Calculated properties

formula & symmetry & case & method & remark & result & observed \\
\hline
Ga$_{2}$InScO$_{6}$ & R3 & Si substituting for In, 1 of 4 replaced & optB88-vdW & doubtful: it includes the strain energy of another functional's geometry & substitution energy -0.47 eV & - \\
Ga$_{6}$AsP$_{2}$Sb$_{3}$ & P31m & (10$\bar{1}$0) surface plane, d$_{slab}$ = 12.5 Å & r2SCAN & - & computed smallest direct gap 0.854 eV & - \\
ordered Sn$_{0.5}$Si$_{0.5}$O$_{2}$ & C2 & - & RPBE+D3 & - & formation energy -1.96 eV/atom & - \\
TiO$_{2}$ & Pnma & (010) surface plane, d$_{slab}$ = 7.5 Å & HSE06 & - & computed smallest direct gap 4.855 eV & bulk TiO2 (anatase, I41/amd): smallest direct gap 3.98 eV (experiment quoted from earlier work) \\
VTiTa$_{2}$C$_{4}$ & C2/m & (010) surface plane, d$_{slab}$ = 7.7 Å & PBEsol & - & surface energy 3.67 J/m2 & - \\
CuSnO$_{2}$ & P4mm & free-standing 2D crystal, number of layers: 1 & PBE+D3(BJ)+U & doubtful: the k-mesh, or the interpolation on it, may be too coarse & density of states within about 0.2 eV of the Fermi level 0.259 states/eV per atom & - \\
B1 PbTe & - & (110) surface plane, d$_{slab}$ = 4.6 Å & r²SCAN+rVV10 & - & ionization energy 4.82 eV & PbTe (Fm-3m): ionisation energy 5 eV (photoemission threshold) \\
MoP & P$\bar{6}$m2 & (11$\bar{2}$0) surface plane, d$_{slab}$ = 4.8 Å & PET-OMAD-S (machine-learned potential) & - & surface energy 2.48 J/m2 & - \\
Pb2SSe & P3m1 & - & PET-MAD-S 1.6 (machine-learned potential) & - & shear modulus (Hill average) 21.47 GPa; Young's modulus (Hill average) 47.64 GPa; elastic constant C11 60.01 GPa; elastic constant C12 22.02 GPa; elastic constant C13 6.08 GPa; elastic constant C33 22.44 GPa & - \\
AlGa$_{2}$AsSb$_{2}$ & I$\bar{4}$m2 & - & SevenNet-0 (machine-learned potential) & without LO-TO splitting & highest zone-center phonon frequency 206 cm-1 & - \\
hexagonal LaCl3 & P63/m & (0001) surface, 8.8 Å film & PET-OMat-S (machine-learned potential) & - & surface energy 0.27 J/m2 & - \\
HfZr3O8 & Amm2 & N substituting for O (site 1 of 6), 12.5% N & vdW-DF-C09 & - & computed widest gap near the Fermi level 2.753 eV; computed gap between filled and empty levels 0.060 eV & - \\
Li$_{2}$GeO$_{3}$ & Cmc2$_{1}$ & (110) surface plane, d$_{slab}$ = 14.3 Å & HSE06@PBE & - & computed band gap 5.22 eV & bulk Li2GeO3 (Cmc21): optical gap 6.0 eV \\
WTaO$_{4}$ & I4$_{1}$md & (110) surface plane, d$_{slab}$ = 4.9 Å & PBEsol & - & density of states within about 0.2 eV of the Fermi level 0.372 states/eV per atom & - \\
AuPt & R$\bar{3}$m & - & PBE & - & density of states within about 0.2 eV of the Fermi level 0.601 states/eV per atom; mean Fermi velocity 6.246 10⁵ m/s & - \\
TaInS$_{2}$Se$_{2}$ & P2$_{1}$/c & (001) surface plane, d$_{slab}$ = 6.3 Å & PBEsol & - & electron affinity 4.87 eV & - \\
SnSe$_{2}$ & I$\bar{4}$2d & (110) surface plane, d$_{slab}$ = 8.9 Å & PBE & - & surface energy 0.41 J/m2 & - \\
Pb & - & (0001)-oriented slab, around 12 angstroms thick, outermost lead swapped out for cadmium & PBEsol & - & mean distance to the nearest neighbour 3.342 Å; height between the outermost atoms 8.162 Å; distance from a replaced site to the nearest atom of the rest of the film 3.342 Å & - \\
Ni2CuSn & Ama2 & (100) surface, 8.6 Å film & PBE & - & surface energy 1.14 J/m2 & - \\
orthorhombic perovskite TiBaO$_{3}$ & - & - & PBE & - & lattice constant a 3.973 Å; lattice constant b 5.784 Å; lattice constant c 5.834 Å & a = 3.99, b = 5.669, c = 5.682 Å (diffraction, on the paper's own axes) \\
Ga2SeS & - & neutral S-on-Se antisite in a sheet, 32-atom cell & HSE06 & - & electron affinity 3.62 eV & - \\
Ni$_{2}$CeB$_{2}$C & I4/mmm & (100) surface plane, d$_{slab}$ = 3.6 Å & PBEsol & - & density of states within about 0.2 eV of the Fermi level 1.582 states/eV per atom & - \\
FeLiAs & P4/nmm & (100) surface plane, d$_{slab}$ = 7.6 Å & PET-OMat-S (machine-learned potential) & - & surface energy 1.06 J/m2 & - \\
C15 Ni$_{2}$Sc & - & - & PBEsol & - & density of states within about 0.4 eV of the Fermi level 0.787 states/eV per atom & - \\